Task: estimate the PBE0 result for EuSe2 in I4/mcm, no. 140.
Answer: computed Eg (direct) 2.40 eV

Task: estimate the G0W0@r2SCAN result for KNb3O8 in Cmcm, no. 63 (geometry optimized with r2SCAN).
Answer: computed Eg (direct) 4.84 eV

Task: estimate the CAM-B3LYP result for BiO(IO3) in Pca21, no. 29 (after r2SCAN+rVV10 structural relaxation).
Answer: computed Eg (direct) 6.71 eV

Task: estimate the BEEF-vdW result for CdCl2-type NiCl2 in R-3m, no. 166.
Answer: computed Eg (direct) 1.56 eV
As measured, NiCl2 (R-3m) has a band gap of 4.7 eV (single crystal, 100 K, photoconductivity).

Task: estimate the r2SCANh result for monoclinic Ag2Te.
Answer: computed Eg (direct) 0.22 eV

Task: estimate the r2SCANh result for KDP-type NH6AsO4.
Answer: computed Eg (direct) 6.19 eV

Q: What does vdW-DF-cx give for omeiite (OsAs2) in Pnnm?
A: The computed Eg (direct) is 0.91 eV.

Q: What does B3LYP give for rhombohedral LaAlO3 in R-3c, no. 167?
A: The computed Eg (direct) is 6.00 eV.
Measurements on it find a band gap of 5.6 eV (perovskite).